Calculated properties

Formula	Symmetry	System	Functional	Remark	Ionisation energy [eV]	experiment
(11$\bar{2}$0) 2H-Si$_{0.5}$Ge$_{0.5}$ surface	-	7.9-Å-thick slab passivated with hydrogen	HSE06@PBE	-	5.10	-
ordered PtSe$_{1.5}$Te$_{0.5}$	P3m1	sheet, 1-layer-thick film	PBE	doubtful	4.91	-
beta-GaSe	P63/mmc	sheet, 1 layer	optB86b-vdW	-	5.94	GaSe (P-6m2): ionisation energy = 5.4 eV (ultraviolet photoemission in ultrahigh vacuum)
Ge$_{2}$PBr	Pmn2$_{1}$	sheet, 1-layer-thick film	HSE06@PBE	-	5.72	-
(100) In$_{2}$GaAs$_{3}$ surface	I$\bar{4}$m2	film thickness 4.2 Å	PBEsol	-	5.06	-
PbSO3	P21/m	(010) surface, 5.3 Å film	HSE06@PBE	-	6.95	-
AlInN2	R-3m	(11-20) surface, 9.2 Å film	rVV10	-	4.67	-
(11$\bar{2}$0) Ga$_{2}$AlSb$_{3}$ surface	P3m1	film thickness 4.3 Å	PBEsol+D3(BJ)	-	4.79	-
CdO	-	(110) film, ca. 9 Å thick	r2SCAN	-	5.89	-
(11$\bar{2}$0) ordered Cd$_{0.75}$Zn$_{0.25}$S$_{0.5}$Se$_{0.5}$ surface	R3m	film thickness 6.2 Å	PBE+D3	-	5.81	-
SnSb$_{2}$Te$_{4}$	R$\bar{3}$m	sheet, 2 monolayers	r2SCAN+rVV10	-	4.78	-
(110) ordered Mg$_{0.5}$Zn$_{0.5}$O surface	P4/mmm	film thickness 8.5 Å	revPBE	-	4.37	-
(100) VNbO$_{4}$ surface	Imm2	film thickness 4.0 Å	PBE	-	4.22	-
In3PAs2	I-4m2	(100) surface, 6.4 Å film	HSE06	-	5.37	-
(010) RbBSe$_{3}$ surface	P2$_{1}$/c	film thickness 18.4 Å	HSE06@PBE	-	4.36	-
BiSb5Se9	-	sheet	HSE06	-	5.72	-
beta-GaS	P63/mmc	sheet, 1 layer	LDA	-	6.50	GaS (P63/mmc): ionisation energy = 6.5 eV (ultraviolet photoemission in ultrahigh vacuum)
BiSbSe$_{3}$	C2/m	sheet, 2 monolayers	LDA	-	5.63	-
gray As	-	sheet, 1-layer-thick film	HSE06	-	5.72	-
ordered W$_{0.5}$Mo$_{0.5}$O$_{3}$	Amm2	sheet, 1-layer-thick film	SCAN	doubtful	8.33	-
(11$\bar{2}$0) ordered AlP$_{0.25}$As$_{0.5}$Sb$_{0.25}$ surface	R3m	film thickness 10.2 Å	r2SCAN	-	5.21	-
(001) theta-Al$_{2}$O$_{3}$ surface	-	film thickness 16.5 Å	PBE	-	6.54	-
(010) Al$_{5}$InAs$_{6}$ surface	Cm	film thickness 6.1 Å	revPBE	-	5.14	-
(010) ordered Sn$_{0.5}$Ge$_{0.5}$O$_{2}$ surface	Cmmm	film thickness 13.1 Å	LDA	-	7.76	-
(11$\bar{2}$0) ordered Cd$_{0.5}$Zn$_{0.5}$Se surface	P3m1	film thickness 8.3 Å	PBE	-	5.81	-
(11$\bar{2}$0) ordered CdS$_{0.5}$Se$_{0.5}$ surface	P3m1	film thickness 4.2 Å	PBE+D3(BJ)	-	5.97	-
Ga$_{2}$AsI	Cm	sheet, 1-layer-thick film	LDA	doubtful	4.67	-
SnSSe	C2/m	sheet, 2 monolayers	HSE06	-	6.61	-
Al2PAs	R3m	(11-20) surface, 5.9 Å film	HSE06@PBE	-	5.87	-
(110) NaCl-type KH surface	-	film thickness 4.0 Å	LAK	-	3.75	-
(0001) alpha-quartz BeF$_{2}$ surface	-	film thickness 7.0 Å	PBE+D3	-	9.72	-
(010) ordered In$_{0.25}$Ga$_{0.25}$Al$_{0.5}$P surface	Cm	film thickness 9.8 Å	LAK	-	5.90	-